Computed values

3R-MoS2 (R3m), +3% uniaxial strain along [11-20] | BEEF-vdW | lowest zone-centre optic mode frequency (negative when imaginary) 267.8 1/cm
La$_6$Te$_4$SO (C2/m, monoclinic) | GGA-PBEsol | lowest zone-centre optic mode frequency (negative when imaginary) 50.37 1/cm
Mg$_2$Hg$_3$STe$_4$ (R3m, rhombohedral) | PET-OMat-S (machine-learned potential) | lowest zone-centre optic mode frequency (negative when imaginary) 10.49 1/cm
CsMg$_4$PAs$_2$ (P4/mmm, tetragonal), (100) plane strained biaxially by +2% | r²SCAN | lowest zone-centre optic mode frequency (negative when imaginary) 33.57 1/cm | average electronic part of the relative permittivity 6.137 | mean long-wavelength refractive index 2.477
V$_2$Ni (Fmmm, orthorhombic), (010) plane strained biaxially by +2% | r²SCAN | lowest zone-centre optic mode frequency (negative when imaginary) 146.2 1/cm
Ca$_2$Sn$_3$Al (Cm, monoclinic) | r²SCAN | lowest zone-centre optic mode frequency (negative when imaginary) 58.76 1/cm
AgCuS (P6$_3$/mmc, hexagonal), with the lattice vectors of NaCuS | PET-OMat-S (machine-learned potential) | lowest zone-centre optic mode frequency (negative when imaginary) -48.07 1/cm
BaPb2 (P-3m1) | r²SCAN | lowest zone-centre optic mode frequency (negative when imaginary) 75.12 1/cm
KHBr2 (R-3m), on the lattice of KHCl2 | SevenNet-0 (machine-learned potential) | lowest zone-centre optic mode frequency (negative when imaginary) 79.01 1/cm
AgNi$_2$AlO$_4$ (I$\bar{4}$2m, tetragonal), (110) plane strained biaxially by +1.2% | GGA-PBEsol | lowest zone-centre optic mode frequency (negative when imaginary) 56.66 1/cm
MgMoO$_4$ (I4$_1$/a, tetragonal) | PET-MAD-S 1.6 (machine-learned potential) | lowest zone-centre optic mode frequency (negative when imaginary) 90.30 1/cm
Mg$_2$ScAl$_3$O$_8$ (Cm, monoclinic) | HSE06 | lowest zone-centre optic mode frequency (negative when imaginary) 60.88 1/cm
MgZrP$_2$ (R$\bar{3}$m, rhombohedral) | LDA | lowest zone-centre optic mode frequency (negative when imaginary) 150.2 1/cm
h-BN-type MgO | r²SCAN | lowest zone-centre optic mode frequency (negative when imaginary) 287.8 1/cm | orientation-averaged phonon thermal conductivity at 300 K 83.84 W/(m K) | basal-plane (⊥ c) lattice thermal conductivity at T = 300 K 59.83 W/(m K) | κ$_L$ along the c axis at 300 K 131.9 W/(m K) | mean κ$_{lat}$ of the monoisotopic crystal at T = 300 K 91.13 W/(m K); vs experiment: MgO (Fm-3m): thermal conductivity = 37.7 W/(m K) (298 K), thermal conductivity = 52 W/(m K) (300 K, handbook value), thermal conductivity = 34.3 W/(m K) (298 K)
CsIF$_6$ (R$\bar{3}$, rhombohedral) | r2SCAN+D3(BJ)-ATM | lowest zone-centre optic mode frequency (negative when imaginary) -75.98 1/cm | average electronic part of the relative permittivity 2.372 | mean long-wavelength refractive index 1.540 | extraordinary minus ordinary refractive index 0.022
Sr2MgAlIn2 (Cm), +2.25% uniaxial strain along [010], other dimensions held | GGA-PBEsol | lowest zone-centre optic mode frequency (negative when imaginary) 64.49 1/cm